Simulation summary

Calculations on NiAlP in No. 216 with LDA yield an atomic volume of 12.9 Å3/atom.

Calculations on ZnSnO3 in No. 12 with r²SCAN yield a CBM effective mass of 0.22 m_e.

Calculations on TiTa3 in No. 123 with AM05+SOC yield a theoretical band gap of 0.00 eV.

Calculations on NbWRuCu in No. 25 with PET-OMat-S (machine-learned potential) yield an atomic volume of 15.1 Å3/atom.

Calculations on Pb2CdSnTe4 in No. 99 with r²SCAN yield a density of states within about 0.2 eV of the Fermi energy of 0.067 states/eV per atom.

With GGA-PBEsol, we obtain for HfRu2As2 in No. 139 an atomic volume of 16.1 Å3/atom.

With GGA-PBEsol, we obtain for RuCoAl in No. 63 (+1.6% biaxial strain in the (001) plane) a magnetization M of 0.67 μ_B/atom.

Calculations on SrCuGa2Sn in No. 44 with r²SCAN yield a density of states within about 0.2 eV of the Fermi energy of 0.341 states/eV per atom, a Drude plasma energy ħω_p averaged over directions of 5.603 eV and a ρ × λ (directional average) of 14.23 10⁻¹⁶ Ω m².

Calculations on Mg2ZnCdTi2O8 in Imm2 with r2SCAN+D3(BJ)-ATM yield a formation energy from the elements of -2.73 eV atom⁻¹.

Calculations on ordered Hg0.6Zn0.4Te in No. 119 with BEEF-vdW (remark: doubtful: the differences between the cells may be largely numerical noise or rounding; without LO-TO splitting) yield a highest phonon wavenumber at q = 0 (without LO–TO splitting) of 170 1/cm.

Calculations on AlPS4 in I-4 (+1.5% biaxial strain in the (001) plane, other dimensions held) with r²SCAN yield an E(ε) − E(0) of 1.379 meV atom⁻¹ and an average in-plane stress (σxx + σyy)/2 (tensile > 0) of 0.723 GPa.

Calculations on ordered CdS0.2Te0.8 in No. 44 with Stillinger-Weber (force field) yield an atomic volume of 31.9 Å3/atom.

With rVV10, we obtain for SnH4 in No. 15 (remark: doubtful: two programs disagree under rVV10) an atomic volume of 14.4 Å3/atom.

With PET-OMAD-S (machine-learned potential), we obtain for K2LuTlI6 in No. 146 a lowest Γ-point phonon frequency excluding acoustic modes (imaginary reported as negative) of 27.81 1/cm.

With r2SCAN+rVV10, we obtain for Mn3Sn in Fm-3m (remark: not the ground state) a magnetization M of 2.73 μ_B/atom.

Calculations on L12 VPd3 (+0.8% biaxial strain in the (111) plane) with HSE (remark: not the ground state) yield an atomic volume of 15.1 Å3/atom. Experimentally, unstrained VPd3 (I4/mmm) has a volume of 14.34 Å³/atom (diffraction).

Calculations on Al3BN4 in P-43m (at 3 GPa) with r²SCAN (remark: without LO-TO splitting) yield a highest phonon wavenumber at q = 0 (without LO–TO splitting) of 796 1/cm.

Calculations on ZnPd2Cu in Fm-3m with HSE03 yield a theoretical band gap of 0.00 eV.

With r²SCAN, we obtain for Ni2B in I4/mcm (+2% biaxial strain in the (001) plane) (remark: without LO-TO splitting) a highest phonon wavenumber at q = 0 (without LO–TO splitting) of 461 1/cm.

Calculations on Y3Au2In in No. 123 (+2% biaxial strain in the (100) plane) with HSE (remark: without LO-TO splitting) yield a highest phonon wavenumber at q = 0 (without LO–TO splitting) of 159 1/cm.

Calculations on AlAsO4 in No. 216 with OFR2 yield an atomic volume of 20.2 Å3/atom. Experimentally, AlAsO4 (P3121) has a volume of 13.61 Å³/atom (173 K, diffraction).

With GGA-PBEsol, we obtain for CdGaAsS in No. 160 a lowest Γ-point phonon frequency excluding acoustic modes (imaginary reported as negative) of 49.15 1/cm.

Calculations on alpha-CdSO4 (at 2 GPa) with PET-OMAD-S (machine-learned potential) yield a compression modulus of 78 GPa.

With r²SCAN, we obtain for Be2ZnHgS4 in P-42m (-1% biaxial strain in the (001) plane) (remark: without LO-TO splitting) a highest phonon wavenumber at q = 0 (without LO–TO splitting) of 546 1/cm.